HSE06 predicts that BeSiS3 in C2221 has a calculated Eg^dir of 3.85 eV.

HSE06 predicts that hafnium carbodiimide (Hf(CN2)2) in Pnnm, #58 has a calculated Eg^dir of 3.52 eV.

HSE06 gives Cu3VO4 in I-42m a calculated Eg^dir of 2.00 eV. As measured, it has an optical gap of 1.17 eV (roughly, at an unstated temperature, by diffuse reflectance, on a powder).

HSE06 gives SbBrF2 in P2_1/c, #14 a calculated Eg^dir of 4.93 eV and a bandgap calculated with spin–orbit coupling (SOC) of 4.70 eV.

HSE06 predicts that PbYBiZrO6 in P-1 has a calculated Eg^dir of 3.25 eV.

HSE06 predicts that copper aluminum sulfide (CuAlS2) in Pmc2_1, #26 has a calculated Eg^dir of 2.93 eV, a crystal density of 3.44 g/cc and an energy above the convex hull of competing phases of 12 meV per atom. As measured, CuAlS2 (I-42d) has a band gap of 3.5 eV (optical absorption and thermoreflectance) and a density of 3.45 g/cm³.

r²SCAN predicts that Na2Cd3SnO6 in P3_112, #151 has a calculated Eg^dir of 1.46 eV.

HSE06+D3 predicts that zinc-blende GaAs in F-43m has a calculated Eg^dir of 1.61 eV, a bandgap calculated with spin–orbit coupling (SOC) of 1.49 eV, a crystal density of 5.44 g/cc and an energy above the convex hull of competing phases of -423 meV per atom. In experiments on it, the band gap is 1.4 eV (zincblende), the band gap is 1.43 eV (bulk) and the density is 5.32 g/cm³ (zincblende, 300 K).